DFT results

Formula  Symmetry  System  experiment  Functional  Remark  Result
BeCu2  Fd-3m  -  -  PET-OMat-S (machine-learned potential)  -  minimum optical phonon frequency ω_min at the Γ point (imaginary modes negative) -104.5 cm⁻¹
TiO2  P3121  -  TiO2 (anatase, I41/amd): refractive index 2.554 (at 589 nm); TiO2 (phase not stated): size of the birefringence 0.287 (single crystal); TiO2 (rutile, P42/mnm): electronic permittivity 7 (single crystal, direction not clearly stated)  DFT (PBEsol)  -  minimum optical phonon frequency ω_min at the Γ point (imaginary modes negative) 16.31 cm⁻¹; ⟨ε∞⟩ 3.664; long-wavelength refractive index n∞ averaged over polarisation directions 1.914; extraordinary minus ordinary refractive index 0.036
Cd2HgS2Se  P3m1  -  -  PET-OMAD-S (machine-learned potential)  -  minimum optical phonon frequency ω_min at the Γ point (imaginary modes negative) 23.71 cm⁻¹
MgAl2S4  Fd-3m  -  -  DFT (PBE)  -  minimum optical phonon frequency ω_min at the Γ point (imaginary modes negative) 133.0 cm⁻¹; ⟨ε∞⟩ 5.550; long-wavelength refractive index n∞ averaged over polarisation directions 2.356; extraordinary minus ordinary refractive index 0.000
Zn2PbGeO6  R3  -  -  SevenNet-l3i5 (machine-learned potential)  -  minimum optical phonon frequency ω_min at the Γ point (imaginary modes negative) 96.08 cm⁻¹
Y2Sc3AlN6  P3m1  -  -  SevenNet-l3i5 (machine-learned potential)  -  minimum optical phonon frequency ω_min at the Γ point (imaginary modes negative) 85.01 cm⁻¹
Ni4Hg3Sn3  P2/m  -  -  PET-OMat-S (machine-learned potential)  -  minimum optical phonon frequency ω_min at the Γ point (imaginary modes negative) 45.43 cm⁻¹
Li3Mg  Fm-3m  -  -  PBE+D3  doubtful  minimum optical phonon frequency ω_min at the Γ point (imaginary modes negative) 116.2 cm⁻¹
L10 TiGa  -  uniaxially strained by -2.4% along [001]  -  MACE-MPA-0 (machine-learned potential)  -  minimum optical phonon frequency ω_min at the Γ point (imaginary modes negative) 173.2 cm⁻¹
titanium disulfide (TiS2)  P42/nmc  8 GPa  -  DFT-LDA  -  minimum optical phonon frequency ω_min at the Γ point (imaginary modes negative) -115.5 cm⁻¹
titanium monosilicide (TiSi)  Cmmm  -1.5% biaxial strain parallel to (001)  -  DFT (PBEsol)  -  minimum optical phonon frequency ω_min at the Γ point (imaginary modes negative) 154.7 cm⁻¹
PdAgSn8  C222  -  -  DFT (PBE)  -  minimum optical phonon frequency ω_min at the Γ point (imaginary modes negative) 30.30 cm⁻¹
Re2Zn  I4/mmm  on the lattice of Re2Al  -  DFT (PBE)  -  minimum optical phonon frequency ω_min at the Γ point (imaginary modes negative) 169.8 cm⁻¹
ordered In0.5Ga0.5Te  I4/mcm  +1.2% biaxial strain parallel to (001)  -  DFT (PBEsol)  -  minimum optical phonon frequency ω_min at the Γ point (imaginary modes negative) -35.71 cm⁻¹
Ni4AgCuSn2  R-3m  -  -  MACE-MPA-0 (machine-learned potential)  -  minimum optical phonon frequency ω_min at the Γ point (imaginary modes negative) 69.98 cm⁻¹
gallium(II) sulfide (GaS)  P-6m2  -  GaS (beta, hexagonal layered, P63/mmc): electronic permittivity 6.54 (single crystal, in the basal plane, 300 K, refractive index dispersion from transmission and reflection)  PBE+D3(BJ)  -  minimum optical phonon frequency ω_min at the Γ point (imaginary modes negative) 26.05 cm⁻¹; ⟨ε∞⟩ 6.588